With PBEsol, we obtain for pyrite-type SnO2 [Pa-3] a mass density of 7.469 g/cm^3, a mean distance to the closest neighbouring atom of 2.090 angstrom, an a-axis length of 5.118 angstrom and a minimum distance from Sn to any other atom of 2.090 angstrom. Measurements on SnO2 (tetragonal, hexagonal or orthorhombic) find a density of 6.95 g/cm³.

Calculations on Al3Ag [Pm-3m, no. 221] with PBEsol yield a mass density of 4.776 g/cm^3, a mean distance to the closest neighbouring atom of 2.852 angstrom, an a-axis length of 4.034 angstrom and an avg. NN distance at the Al site (12 neighbors) of 2.852 angstrom.

Calculations on Sc2InAl2N5 [R-3m] (R-3m order with 25% unlike pairs) with PBEsol yield a mass density of 5.286 g/cm^3, a mean distance to the closest neighbouring atom of 2.148 angstrom, an a-axis length of 3.086 angstrom and a c of 75.11 angstrom.

With r2SCAN, we obtain for KAgGeS3 [P21, no. 4] a mass density of 3.449 g/cm^3, a mean distance to the closest neighbouring atom of 2.407 angstrom, a unit cell dimension b of 6.027 angstrom, a c of 7.536 angstrom, an interaxial angle β in the conventional cell of 108.5 ° and an avg. NN distance at the K site (4 neighbors) of 3.296 angstrom.

With PBEsol, we obtain for L12 NbZn3 [Pm-3m] a mass density of 8.212 g/cm^3, a mean distance to the closest neighbouring atom of 2.744 angstrom, an a-axis length of 3.881 angstrom and an avg. NN distance at the Nb site (12 neighbors) of 2.744 angstrom. In experiments on it, a = 3.934 Å (diffraction).

With PBE, we obtain for InMnO3 [P63/mmc] a mass density of 6.006 g/cm^3, a mean distance to the closest neighbouring atom of 2.004 angstrom, an a-axis length of 3.424 angstrom, a c of 11.86 angstrom and an avg. NN distance at the Mn site (5 neighbors) of 1.961 angstrom.

With PBEsol, we obtain for PbIn [R-3m] a mass density of 9.617 g/cm^3, a mean distance to the closest neighbouring atom of 3.377 angstrom, an a-axis length of 3.377 angstrom, a c of 16.89 angstrom and an avg. NN distance at the Pb site (6 neighbors) of 3.377 angstrom.

Calculations on K4NCl [P-6m2, no. 187] with rev-vdW-DF2 yield a mass density of 2.098 g/cm^3, a mean distance to the closest neighbouring atom of 2.982 angstrom, an a-axis length of 5.035 angstrom, a c of 7.421 angstrom and an avg. 1NN shell distance (K site) of 3.166 angstrom.

Calculations on Cd3Ge [Fm-3m, no. 225] with PBEsol yield a mass density of 8.204 g/cm^3, a mean distance to the closest neighbouring atom of 2.998 angstrom, an a-axis length of 6.923 angstrom and an avg. NN distance at the Cd site (8 neighbors) of 2.998 angstrom.

Calculations on MoCu [P4/nmm] with r2SCAN yield a mass density of 9.514 g/cm^3, a mean distance to the closest neighbouring atom of 2.566 angstrom, an a-axis length of 3.172 angstrom, a c of 5.534 angstrom and an avg. NN distance at the Mo site (14 neighbors) of 2.823 angstrom.

With r²SCAN+D3(BJ), we obtain for Cs2CaH2Cl2 [P4/mmm, no. 123] a mass density of 2.902 g/cm^3, a mean distance to the closest neighbouring atom of 2.755 angstrom, an a-axis length of 4.760 angstrom, a c of 9.567 angstrom and an avg. NN distance at the Cs site (8 neighbors) of 3.366 angstrom.

With LDA, we obtain for ScHg3C [Pm-3m, no. 221] a mass density of 11.36 g/cm^3, a mean distance to the closest neighbouring atom of 2.482 angstrom, an a-axis length of 4.584 angstrom and an avg. NN distance at the Hg site (2 neighbors) of 2.292 angstrom.

Calculations on Pb2ZrRuO6 [P4/mmm, no. 123] with PBE yield a mass density of 8.504 g/cm^3, a mean distance to the closest neighbouring atom of 2.184 angstrom, an a-axis length of 4.099 angstrom, a c of 8.166 angstrom and an avg. NN distance at the Ru site (6 neighbors) of 2.025 angstrom.

Calculations on AgAlSe2 [Pm, no. 6] with PBEsol yield a mass density of 5.486 g/cm^3, a mean distance to the closest neighbouring atom of 2.528 angstrom, an a-axis length of 6.925 angstrom, a unit cell dimension b of 7.313 angstrom, a c of 7.004 angstrom and an interaxial angle β in the conventional cell of 91.69 °. As measured, AgAlSe2 (chalcopyrite, I-42d) has a density of 5.07 g/cm³ (X-ray).

With PBEsol, we obtain for LaB6 [Pm-3m, no. 221] a mass density of 4.800 g/cm^3, a mean distance to the closest neighbouring atom of 1.847 angstrom, an a-axis length of 4.131 angstrom and an avg. NN distance at the La site (24 neighbors) of 3.035 angstrom. In experiments on it, the density is 4.712 g/cm³ (simple cubic, CsCl-type) and a = 4.156 Å (cubic hexaboride).

Calculations on Cd2SSe [P4/mmm, no. 123] (started as Pmm2) with PBEsol yield a mass density of 6.607 g/cm^3, a mean distance to the closest neighbouring atom of 2.763 angstrom, an a-axis length of 3.907 angstrom, a c of 5.529 angstrom and a minimum distance from Cd to any other atom of 2.763 angstrom.

Calculations on YFeS3 [Pm-3m, no. 221] with PBEsol yield a mass density of 4.503 g/cm^3, a mean distance to the closest neighbouring atom of 2.416 angstrom, an a-axis length of 4.462 angstrom and an avg. NN distance at the Fe site (6 neighbors) of 2.231 angstrom.

Calculations on TiCrN2 [R-3m, no. 166] with PBEsol yield a mass density of 5.998 g/cm^3 and a mean distance to the closest neighbouring atom of 2.060 angstrom.

With PBEsol, we obtain for ScBiO3 [Pm-3m, no. 221] a mass density of 7.673 g/cm^3, a mean distance to the closest neighbouring atom of 2.181 angstrom, an a-axis length of 4.028 angstrom and an avg. NN distance at the Bi site (12 neighbors) of 2.848 angstrom.

With PBEsol, we obtain for TiMo7 [Im-3m, no. 229] a mass density of 9.788 g/cm^3, a mean distance to the closest neighbouring atom of 2.706 angstrom, an a-axis length of 6.250 angstrom and an avg. NN distance at the Ti site (8 neighbors) of 2.706 angstrom.

Calculations on RbLiS2 [P3m1, no. 156] with PBEsol yield a mass density of 2.494 g/cm^3, a mean distance to the closest neighbouring atom of 2.599 angstrom, an a-axis length of 4.779 angstrom, a c of 10.54 angstrom and an avg. NN distance at the Rb site (6 neighbors) of 3.157 angstrom.

Calculations on WO3 [Pm-3m] (-0.75% biaxial strain in the (001) plane) with PBEsol yield a mass density of 7.141 g/cm^3, a mean distance to the closest neighbouring atom of 1.887 angstrom, a shortest O nearest-neighbour distance of 1.883 angstrom, a maximum distance from O to its first-shell neighbors of 1.900 angstrom and a (001) out-of-plane strain of 0.107 %. When unstrained WO3 (P21/c) is measured, the density is 7.16 g/cm³.

Calculations on AlB5P6 [Amm2, no. 38] with PBE+D3(BJ) yield a mass density of 2.243 g/cm^3, a mean distance to the closest neighbouring atom of 1.883 angstrom, an a-axis length of 6.881 angstrom, a unit cell dimension b of 3.284 angstrom, a c of 17.48 angstrom and an avg. 1NN shell distance (P site) of 1.880 angstrom.

Calculations on TiGeO4 [P-421m] with PBE yield a mass density of 4.988 g/cm^3, a mean distance to the closest neighbouring atom of 1.923 angstrom, an a-axis length of 4.551 angstrom, a c of 5.931 angstrom and an avg. NN distance at the Ti site (6 neighbors) of 1.972 angstrom.

With r2SCAN, we obtain for IrTe2 [Pa-3, no. 205] a mass density of 10.79 g/cm^3, a mean distance to the closest neighbouring atom of 2.683 angstrom, an a-axis length of 6.506 angstrom and an avg. NN distance at the Ir site (6 neighbors) of 2.683 angstrom. In experiments on it, a = 6.432 Å (powder). In experiments on IrTe2 (P-3m1), the density is 10.3 g/cm³ (X-ray density).

With PBEsol, we obtain for wurtzite InAs [P63mc] a mass density of 5.586 g/cm^3, a mean distance to the closest neighbouring atom of 2.634 angstrom, an a-axis length of 4.296 angstrom, a c of 7.059 angstrom and an avg. NN distance at the In site (4 neighbors) of 2.636 angstrom. When it is measured, a = 4.274 Å (wurtzite). When InAs (F-43m) is measured, the density is 5.68 g/cm³ (300 K).

Calculations on MgCo6Si6 [P6/mmm, no. 191] with PBEsol yield a mass density of 6.032 g/cm^3, a mean distance to the closest neighbouring atom of 2.339 angstrom, an a-axis length of 4.845 angstrom, a c of 7.400 angstrom and an avg. 1NN shell distance (Si site) of 2.390 angstrom.

With r2SCAN, we obtain for Ti6FeTeS [P-6, no. 174] a mass density of 5.868 g/cm^3, a mean distance to the closest neighbouring atom of 2.507 angstrom, an a-axis length of 7.039 angstrom, a c of 3.316 angstrom and an avg. NN distance at the Ti site (2 neighbors) of 2.475 angstrom.

Calculations on Hf3ZrO8 [Amm2, no. 38] with PBEsol yield a mass density of 9.611 g/cm^3, a mean distance to the closest neighbouring atom of 2.061 angstrom, an a-axis length of 3.561 angstrom, a unit cell dimension b of 7.120 angstrom, a c of 10.29 angstrom and an avg. NN distance at the Zr site (4 neighbors) of 2.073 angstrom.

With PBEsol, we obtain for TiMoRh3Co3 [P-4m2, no. 115] a mass density of 10.48 g/cm^3, a mean distance to the closest neighbouring atom of 2.582 angstrom, an a-axis length of 3.685 angstrom, a c of 7.345 angstrom and an avg. NN distance at the Rh site (12 neighbors) of 2.607 angstrom.

Calculations on Zn2SeTe [R3m, no. 160] with PBEsol yield a mass density of 5.568 g/cm^3, a mean distance to the closest neighbouring atom of 2.490 angstrom, an a-axis length of 4.145 angstrom, a c of 20.29 angstrom and an avg. NN distance at the Zn site (4 neighbors) of 2.539 angstrom.

With PBEsol, we obtain for Ga2PSb [R3m, no. 160] a mass density of 5.015 g/cm^3, a mean distance to the closest neighbouring atom of 2.430 angstrom, an a-axis length of 4.083 angstrom, a c of 20.10 angstrom and an avg. NN distance at the Ga site (4 neighbors) of 2.508 angstrom.